{"compound": "In2GaAsSb2", "space_group": "Imm2", "system": "(100) surface, 8.9 Å film", "method": "revPBE+D3", "electron affinity χ [eV]": 3.54}
{"compound": "CTa", "space_group": "P6₃mc", "system": "neutral Ta vacancy (V_{Ta}) (site 2 of 2), Ta-rich case, periodic cell with 32 atoms", "method": "r²SCAN+rVV10", "remark": "doubtful: it includes the strain energy of another functional's geometry", "E_f [eV]": 4.30}
{"compound": "GeSb2Te4", "space_group": "R3m", "system": "sheet, 2 layers", "method": "rev-vdW-DF2", "remark": "doubtful", "WF [eV]": 4.40}
{"compound": "BaS₂Sn", "system": "(010) thin film, ~12 Å thick, outermost Ba replaced by Pb", "method": "PBEsol", "calculated band gap E_g [eV]": 1.69}
{"compound": "LiMgSn", "space_group": "F-43m", "system": "(110) slab, 6.7 Å thick", "method": "PBEsol", "WF [eV]": 3.47}
{"compound": "SiTe₂", "space_group": "P-3m1", "method": "PBE+D3(BJ)", "average DOS within approximately ±0.2 eV of the Fermi level [states/eV per atom]": 0.474, "mean carrier speed at the Fermi energy [10⁵ m/s]": 5.563}
{"compound": "CdS₃Zn₂", "space_group": "I-4m2", "system": "(100) slab, 7.9 Å thick", "method": "RPBE", "valence band maximum below the vacuum level [eV]": 5.93}
{"compound": "Sb2Se3", "space_group": "Pnma", "system": "sheet, 1 layer", "method": "PBE+D3(BJ)", "cleavage energy [J m-2]": 0.55}
{"compound": "HfNTi", "space_group": "Pmn2₁", "system": "(100) slab, 6.2 Å thick", "method": "AM05", "remark": "doubtful: it includes the strain energy of another functional's geometry", "surface formation energy [J m-2]": 2.77}
{"compound": "S₂W", "system": "neutral W vacancy (V_{W}) in a sheet, 36 atoms/cell", "method": "PBEsol", "thickness t measured between outermost atomic centres [Å]": 3.137, "average displacement of first-nearest-neighbor atoms away from the defect site [Å]": 0.034, "displacement d_max of the most displaced host atom [Å]": 0.055}
{"compound": "S₃SiSn", "space_group": "R3c", "method": "PBEsol", "remark": "doubtful", "m_e* [m_0]": 0.76}
{"compound": "Ca4IBr7", "space_group": "Cm", "method": "PET-OMat-S (machine-learned potential)", "V/N [Å^3/atom]": 35.5}
{"compound": "AlIn₄P₅", "space_group": "Cm", "system": "P-site As (As_{P}) (site 1 of 5), substitution level 1/15", "method": "LDA", "calculated largest energy gap near the Fermi level [eV]": 0.510, "calculated HOMO-LUMO gap [eV]": 0.510, "experimental value": "Al0.2In0.8P (P63mc): band gap 1.8 eV (nanostructure, 300 K, broad cathodoluminescence peak assigned to the shell)"}
{"compound": "Mn3Sn", "space_group": "P63/mmc", "system": "(0001) surface, 4.3 Å film", "method": "LDA", "magnetic moment [μ_B/atom]": 2.42}
{"compound": "MoNbSe₄", "system": "free-standing 2D crystal", "method": "LDA", "WF [eV]": 5.76}
{"compound": "Al₂GaGeMn₂", "space_group": "P4mm", "system": "neutral Ga vacancy (V_{Ga}), relative to the pure elements, supercell of 24 atoms", "method": "MACE-MPA-0 (machine-learned potential)", "E_f [eV]": 1.99}